Calculations on Ga2PSb (R3m) with DFT (LDA) yield an average volume per atom of 23.9 A^3/atom.
With OFR2, we obtain for TaMo (Fd-3m) an average volume per atom of 16.5 A^3/atom.
Calculations on Ga2Te2Se (Cm) with PET-OMAD-S+D3(BJ) (machine-learned potential) yield an average volume per atom of 26.5 A^3/atom.
Calculations on Y2AsN (P4/mmm) with HISS yield an average volume per atom of 19.8 A^3/atom.
Calculations on ScIn2N3 (P-3m1) (-1% biaxial strain in the (0001) plane) with MS2 yield a theoretical lowest direct band-gap energy E_dir of 1.340 eV.
With vdW-DF, we obtain for Ba3WO6 (C2/m) a hole conductivity effective mass (directional harmonic mean) of 2.048 m_e.
Calculations on Ca8N2P2TeSe (Amm2) with DD-r2SCANH+SOC yield a theoretical band gap of 1.92 eV.
Calculations on PbHg3ZnS5 (R3m) with MS1 yield a conduction-band effective mass of 0.08 m_e.
With EAM (force field), we obtain for MoCuAl (Imma) a bulk modulus of 141 GPa.
With DFT-HSE06, we obtain for TlGaF4 (P4/mmm) (on the lattice of CsGaF4) (remark: doubtful: two programs disagree under PBEsol) a mean NN distance of 2.093 Å.
Calculations on CuSbTe (C2/c) (on the lattice of AuSbTe) with vdW-DF3-opt1 yield a theoretical band gap of 0.20 eV.
Calculations on 3R-MoSe2 (R3m) with DFT (LDA) yield an average volume per atom of 19.3 A^3/atom.
Calculations on LiAuMoO4 (I-4) with DFT-HSE06 yield a theoretical band gap of 2.94 eV.
Calculations on GaAl2P3 (Immm) with DFT-PBEsol yield a mean density of states in a window of roughly ±0.2 eV centred on EF of 0.426 states/eV per atom.
Calculations on CdY2ScC (P4/mmm) with r2SCAN+SOC yield a mean density of states in a window of roughly ±0.2 eV centred on EF of 0.716 states/eV per atom.
Calculations on TiRu5Si4 (P4/mmm) with PET-OMat-S (machine-learned potential) (remark: without LO-TO splitting) yield a highest Γ-point phonon frequency of 462 1/cm.
With AM05, we obtain for MgCd3S3Se (P3m1) (-1.2% biaxial strain in the (0001) plane) an elastic strain energy of 2.182 meV/atom and a mean in-plane stress (negative in compression) of -1.117 GPa.
Calculations on TiIn6 (Fm-3m) with PBEsol+DMFT yield a largest lasting magnetic moment of any d shell in the paramagnetic regime of 0.314 μB, a largest instantaneous d-shell moment m_inst of 1.730 μB and a quasiparticle mass renormalization of 1.125.
With PET-OMat-S (machine-learned potential), we obtain for BiTe2 (C2/m) (remark: without LO-TO splitting) a highest Γ-point phonon frequency of 137 1/cm.
Calculations on HgMn3Se3Te (P3m1) with DFT-HSE06 (remark: not the ground state) yield a minimum optical phonon frequency ω_min at the Γ point (imaginary modes negative) of 24.11 1/cm.
With PET-OMAD-S (machine-learned potential), we obtain for TiN (Pm-3m) a VRH shear modulus G of 85.16 GPa, an isotropic Young's modulus in the Voigt–Reuss–Hill (VRH) scheme of 225.1 GPa, an elastic tensor component C11 of 383.5 GPa, an elastic tensor component C12 of 124.0 GPa, an elastic tensor component C44 of 63.82 GPa and a νH of 0.322. Measurements on TiN (Fm-3m) find a shear modulus of 176.2 GPa, a Young's modulus of 350 GPa and a Poisson's ratio of 0.222 (ceramic, hot isostatically pressed at 180 MPa, about 99.3% dense, vibrating discs).
Calculations on SnAs4Se7 (P-3m1) (on the lattice of SnSb4Se7) with r2SCAN+rVV10 yield a mean NN distance of 2.772 Å and a ⟨d⟩ from the As site to its 6 NNs of 2.799 Å.
With DFT-PBEsol, we obtain for TaRuCoAl (P4mm) (remark: doubtful) a Drude ħω_p (c-axis component) of 1.997 eV and a ρλ along the c-axis of 47.39 10⁻¹⁶ Ω m².
Calculations on TeO2 (C2) (-3% biaxial strain in the (100) plane) with DFT-PBEsol (remark: doubtful: it relaxed to a cell whose proportions differ from the given one's by over 8%) yield a minimum optical phonon frequency ω_min at the Γ point (imaginary modes negative) of 114.3 1/cm, an ε∞ (isotropic average) of 5.470 and a mean long-wavelength refractive index of 2.339. Measurements on unstrained TeO2 (alpha, tetragonal paratellurite, P41212) find an electronic permittivity of 5.38 (single crystal, along c, 300 K, FT-IR reflectance). Measurements on unstrained TeO2 (phase not stated) find a refractive index of 2.35 (visible).